Calculations on chalcopyrite copper indium telluride with r²SCAN+rVV10 yield a volume of 30 Å³/atom. Experimentally, it has a volume of 29.33 Å³/atom (diffraction).
With r²SCAN+rVV10, we obtain for Y$_{8}$Ge$_{3}$I$_{8}$ (P2/m) a volume of 33 Å³/atom.
With r²SCAN+D4, we obtain for PtAu2I4 (I4/m) a volume of 40 Å³/atom.
Calculations on NaOsB$_{2}$O$_{6}$ (P2$_{1}$) with r²SCAN yield a volume of 12 Å³/atom.
Calculations on Rb2SnAs2 (Ibam) with HSE06 yield a volume of 37 Å³/atom. In the lab, it shows a volume of 36.15 Å³/atom (diffraction).
Calculations on gadolinium oxyfluoride (C2/m) with r²SCAN yield a volume of 19 Å³/atom.
Calculations on LiBO2 (Aem2) with r²SCAN+rVV10 yield a volume of 9 Å³/atom. In the lab, LiBO2 (P21/c) shows a volume of 9.26 Å³/atom (diffraction).
Calculations on the cesium cadmium arsenide CsCdAs (P6$_{3}$/mmc) with r²SCAN yield a volume of 35 Å³/atom.
With GGA-PBE, we obtain for the rubidium nickel sulfide Rb$_{2}$Ni$_{3}$S$_{4}$ (P6$_{3}$/mmc) a volume of 24 Å³/atom.
With HSE06, we obtain for the silver gallium telluride AgGa$_{3}$Te$_{5}$ (P1) a volume of 31 Å³/atom.
Calculations on bismuth sulfide iodide (Pnma) with GGA-PBE yield a volume of 35 Å³/atom. Experiment gives it a volume of 29.62 Å³/atom (diffraction).
With r²SCAN+rVV10, we obtain for simple cubic arsenic a volume of 20 Å³/atom. In the lab, As (R-3m) shows a volume of 21.30 Å³/atom (4 K, diffraction).
Calculations on the calcium magnesium phosphide Ca$_{2}$MgP$_{2}$ (Pnma) with r²SCAN yield a volume of 24 Å³/atom.
With GGA-PBE, we obtain for the Hf-Ta-Rh compound HfTaRh$_{2}$ (I4/mmm) a volume of 17 Å³/atom.
With r²SCAN, we obtain for the chromium nickel antimonide Cr$_{4}$NiSb$_{5}$ (C2) a volume of 20 Å³/atom.
Calculations on Ba4NI4Br (I222) with r²SCAN+rVV10 yield a volume of 42 Å³/atom.